First-principles data

compound; symmetry; case; measured; theory; remark; result
Ca2ScOsO6; P21/c; (010) surface, 8.4 Å film; -; HSE06; not the ground state; highest spin magnetic moment among all atomic sites 1.662 Bohr magnetons
hexagonal Ga3Hf3Sb3Ti7; P-62m; -; -; rev-vdW-DF2; -; density of states N(E) averaged over approximately EF ± 0.4 eV 0.786 states/eV per atom
LiCoPO4; C2/c; -; -; r2SCAN; -; "cell parameter a 5.446 Å; b lattice parameter 8.130 Å; length of lattice vector c 6.178 Å"
CaMg4La5; P4/mmm; (110) surface, 5.6 Å film; -; PBEsol; -; surface energy 0.77 J/m²
cubic Fe5Mn3Nb8; Pm-3m; -; -; HISS; -; magnetization M 0.55 μB per atom
Ti3InS6; R-3; (11-20) surface, 11.6 Å film; -; HSE06; -; density of states N(E) averaged over approximately EF ± 0.2 eV 0.286 states/eV per atom
tetragonal palladium(II) oxide chloride; I41/amd; -; -; r2SCAN; -; electron effective mass m* 1.31 m_e
cubic IrRhSnZn; F-43m; (1 1 0) surface, 8.8 Å film; -; LDA; -; work function 5.15 eV
Ni2Al; Pnma; -; -; vdW-DF2; doubtful: it includes the strain energy of another functional's geometry; heat of formation -0.48 eV atom⁻¹
tetragonal GaSiTe4; I-4; Br substituting for Te (Br_Te), 1 in 20; -; optB88-vdW; doubtful: it includes the strain energy of another functional's geometry; energy of substitution -1.13 eV
monoclinic Au8CaNi4; C2/m; -; -; PBEsol+DMFT; -; "largest long-lived d-shell local moment in the paramagnetic state 0.297 Bohr magnetons; maximum instantaneous local moment of a d shell 1.005 Bohr magnetons"
Sr2CuGa; R3m; (11-20) surface, 6.5 Å film; -; WC; -; density of states N(E) averaged over approximately EF ± 0.2 eV 0.769 states/eV per atom
orthorhombic CdPb2S3; Immm; -; -; PBEsol; -; heat of formation -0.54 eV atom⁻¹
Ti3MoSi4; Pmmm; neutral C interstitial, 32-atom cell; -; HSE06; -; density of states N(E) averaged over approximately EF ± 0.4 eV 0.410 states/eV per atom
W3MoS8; Pm; -; Mo0.25W0.75S2 (alloy, P63/mmc): optical gap 1.9 eV (1 layer, reflectance contrast at room temperature); HSEsol; -; theoretical minimum direct band gap 1.920 eV
rhombohedral In4NiPt2; R-3m; -; -; PET-OMat-S (machine-learned potential); -; lowest optical phonon frequency at Γ (imaginary shown as negative) 57.20 cm^-1